Simulation summary

[HSE06 hybrid DFT] monoclinic ordered Hf0.75Ti0.25O2 (C2/m), -1.6% biaxial strain in the (001) plane: calculated lowest direct bandgap = 4.305 eV
[HISS] 2H delafossite AgAlO2, +3% uniaxial strain along [0001], other dimensions held: calculated lowest direct bandgap = 4.324 eV
[HSE06 hybrid DFT] tetragonal F6KTa (P42/mcm), on the lattice of AgTaF6: calculated lowest direct bandgap = 8.579 eV
[optPBE-vdW] KLiSe (P-6m2): calculated lowest direct bandgap = 2.256 eV
[AM05] tetragonal Al2GeN4Zn (I-4): calculated lowest direct bandgap = 2.662 eV
[PBEsol+SOC] trigonal ordered W0.5Mo0.5S0.5Se1.5 (P3m1): calculated lowest direct bandgap = 0.738 eV
[LMBJ] Al3GaO6 (Pc), +1% uniaxial strain along [010]: calculated lowest direct bandgap = 6.543 eV [experiment: Al3GaO6 (alloy, R-3c): band gap = 7.88 eV (film, XPS energy-loss onset)]
[WC] RbTaF6 (Fm-3m), +2% uniaxial strain along [001], other dimensions held: calculated lowest direct bandgap = 6.566 eV
[r2SCANh] thortveitite-type In2O7Si2: calculated lowest direct bandgap = 4.549 eV
[HSE06 hybrid DFT] Rh2O3(II)-type In2O3, +4.5% biaxial strain in the (001) plane: calculated lowest direct bandgap = 1.970 eV [experiment: unstrained In2O3 (cubic bixbyite, Ia-3): band gap = 2.7 eV (single crystal, photoemission)]
[r2SCAN meta-GGA] rhombohedral InS2Sc (R-3m), -1% biaxial strain in the (0001) plane: calculated lowest direct bandgap = 1.637 eV
[SCAN] hexagonal AgAl2AuO4 (P-6m2), at 5 GPa: calculated lowest direct bandgap = 1.807 eV
[DFT (PBEsol)] rhombohedral ordered Ga0.8Al0.2P0.4As0.6 (R3m): calculated lowest direct bandgap = 0.982 eV
[r2SCAN meta-GGA] tetragonal BeCdSe4Zn2 (P-42m), on the lattice of BeZn2CdS4: calculated lowest direct bandgap = 2.560 eV
[HISS+SOC] monoclinic Al2As6Ga3In (Cm): calculated lowest direct bandgap = 1.721 eV
[PBE0-1/3] trigonal ordered Hf0.75Zr0.25Se2 (P-3m1), at 4 GPa: calculated lowest direct bandgap = 2.622 eV
[TASK] cubic BiLiRuZr (F-43m): calculated lowest direct bandgap = 1.395 eV
[HSE12s] Si2GeSn (Cm), -1.5% uniaxial strain along [010]: calculated lowest direct bandgap = 0.692 eV
[HSE06 hybrid DFT] trigonal AgAlSe2 (P3m1), +1.5% uniaxial strain along [1-100]: calculated lowest direct bandgap = 1.974 eV, strain energy = 1.132 meV/atom, uniaxial stress (+ tensile, − compressive) = 1.093 GPa [experiment: unstrained AgAlSe2 (I-42d): band gap = 2.55 eV]
[TASK] monoclinic B2Ba2MgO6 (C2/m): calculated lowest direct bandgap = 6.798 eV
[r2SCAN meta-GGA] rhombohedral ordered K0.2Na0.8Br (R-3m): calculated lowest direct bandgap = 4.922 eV
[r2SCAN meta-GGA] trigonal SeSr3Te2 (P-3m1): calculated lowest direct bandgap = 2.827 eV
[r2SCAN meta-GGA] triclinic ordered Zn0.5Cd0.5SiP1.5As0.5 (P1): calculated lowest direct bandgap = 1.636 eV
[LDA (VWN)] Sn3MgO4 (Amm2), +1.5% shear strain between [010] and [100]: calculated lowest direct bandgap = 2.070 eV